DFT results

Measurements on OsB2 (Pmmn) find a superconducting temperature of 2.1 K (by heat capacity, on a single crystal). isotropic Eliashberg theory in PBEsol predicts that OsB2 (P63/mmc) has a T$_{c}$ (isotropic Migdal–Eliashberg) of 4.7 K.

In the lab, ScAu2In (CsCl type, Pm-3m) shows a superconducting temperature of 3.02 K. isotropic Eliashberg theory in PBEsol gives ScAu2In (Fm-3m) a T$_{c}$ (isotropic Migdal–Eliashberg) of 1.2 K.

isotropic Eliashberg theory in PBEsol predicts that Sn$_{2}$La (Cmmm) has a T$_{c}$ (isotropic Migdal–Eliashberg) of 0.8 K.

isotropic Eliashberg theory in PBEsol gives In$_{2}$HgPdRa (I4mm) a T$_{c}$ (isotropic Migdal–Eliashberg) of 1.4 K.

isotropic Eliashberg theory in PBEsol predicts that Hf$_{3}$Si$_{2}$ (P4/mbm) has a T$_{c}$ (isotropic Migdal–Eliashberg) of 0.2 K.

isotropic Eliashberg theory in PBEsol predicts that AlPd$_{2}$Si (Fm$\bar{3}$m) has a T$_{c}$ (isotropic Migdal–Eliashberg) of 3.2 K.

isotropic Eliashberg theory in PBEsol gives B2 RuZr (Pm$\bar{3}$m) a T$_{c}$ (isotropic Migdal–Eliashberg) of 0.0 K.

isotropic Eliashberg theory in PBEsol predicts that Hg$_{7}$K$_{2}$ (P$\bar{3}$m1) has a T$_{c}$ (isotropic Migdal–Eliashberg) of 1.2 K.

isotropic Eliashberg theory in PBEsol predicts that BeCaGe (P$\bar{6}$m2) has a T$_{c}$ (isotropic Migdal–Eliashberg) of 0.4 K.

isotropic Eliashberg theory in PBEsol predicts that Tc$_{2}$ReTi (Fm$\bar{3}$m) has a T$_{c}$ (isotropic Migdal–Eliashberg) of 8.3 K.

isotropic Eliashberg theory in PBEsol predicts that ZnYGe (P$\bar{6}$m2) has a T$_{c}$ (isotropic Migdal–Eliashberg) of 1.5 K.

isotropic Eliashberg theory in PBEsol gives RuSrB (P4/nmm) a T$_{c}$ (isotropic Migdal–Eliashberg) of 0.0 K.

isotropic Eliashberg theory in PBEsol predicts that PtSrBa (R3m) has a T$_{c}$ (isotropic Migdal–Eliashberg) of 0.0 K.

isotropic Eliashberg theory in PBEsol gives LaCoC2 (Amm2) a T$_{c}$ (isotropic Migdal–Eliashberg) of 0.0 K.

isotropic Eliashberg theory in PBEsol gives Pt5AlP (P4/mmm) a T$_{c}$ (isotropic Migdal–Eliashberg) of 0.0 K.

isotropic Eliashberg theory in PBEsol gives Hf$_{2}$CN (R$\bar{3}$m) a T$_{c}$ (isotropic Migdal–Eliashberg) of 0.8 K.

isotropic Eliashberg theory in PBEsol predicts that Pt$_{3}$YGe (P4mm) has a T$_{c}$ (isotropic Migdal–Eliashberg) of 0.0 K.

isotropic Eliashberg theory in r²SCAN gives delta-YH$_{2}$ a T$_{c}$ (isotropic Migdal–Eliashberg) of 0.0 K.

isotropic Eliashberg theory in PBEsol predicts that Ca4Cu3H12 (Im-3m) has a T$_{c}$ (isotropic Migdal–Eliashberg) of 0.4 K.

isotropic Eliashberg theory in PBEsol gives BeTcSc$_{2}$ (Fm$\bar{3}$m) a T$_{c}$ (isotropic Migdal–Eliashberg) of 2.7 K.

isotropic Eliashberg theory in PBEsol gives AcCuO₃ (Pm-3m, cubic) a T$_{c}$ (isotropic Migdal–Eliashberg) of 0.0 K.

isotropic Eliashberg theory in PBEsol predicts that Cu$_{2}$Ba$_{2}$Se (R$\bar{3}$m) has a T$_{c}$ (isotropic Migdal–Eliashberg) of 0.0 K.

When RhLaP (I41md) is measured, the superconducting temperature is 2.5 K. isotropic Eliashberg theory in PBEsol predicts that RhLaP (P$\bar{6}$m2) has a T$_{c}$ (isotropic Migdal–Eliashberg) of 10.8 K.

isotropic Eliashberg theory in PBEsol gives Tl$_{2}$LuLi (Fm$\bar{3}$m) a T$_{c}$ (isotropic Migdal–Eliashberg) of 0.0 K.